Computed values

According to r²SCAN+rVV10, ThSiI (space group P-3m1, trigonal) has a mean atomic volume of 29.5 A^3/atom.

According to r2SCAN meta-GGA, CaMg2Ag4 (space group I4/mmm, tetragonal) has a mean atomic volume of 20.3 A^3/atom.

At the r2SCAN meta-GGA level, Ta6GaSn (space group Pm-3, cubic) shows a mean atomic volume of 17.9 A^3/atom.

At the optB86b-vdW level, (HF)4(NO2F) (space group P1) shows a mean atomic volume of 11.6 A^3/atom.

At the r2SCAN meta-GGA level, Sr2SF2 (space group P-3m1, trigonal) shows a mean atomic volume of 20.7 A^3/atom.

According to r2SCAN meta-GGA, SrTmTl5Pb (space group Immm, orthorhombic) has a mean atomic volume of 28.1 A^3/atom.

At the r²SCAN+rVV10 level, CsNi3As3 (space group P63/m) shows a mean atomic volume of 22.1 A^3/atom.

At the r2SCAN meta-GGA level, AgSiAs (space group R3m) shows a mean atomic volume of 23.0 A^3/atom.

According to r²SCAN+D4, cristobalite-like GeSe2 (space group I-42d, tetragonal) has a mean atomic volume of 27.3 A^3/atom.

At the r²SCAN+rVV10 level, Cs2PtGe (space group Cmcm, orthorhombic) shows a mean atomic volume of 48.9 A^3/atom.

At the r2SCAN meta-GGA level, TaNS (space group R-3m, rhombohedral) shows a mean atomic volume of 16.1 A^3/atom.

At the r2SCAN meta-GGA level, AlO(OH) (space group R3m) shows a mean atomic volume of 7.9 A^3/atom. Measurements on AlO(OH) (Pnma) find a volume of 7.38 Å³/atom (diffraction).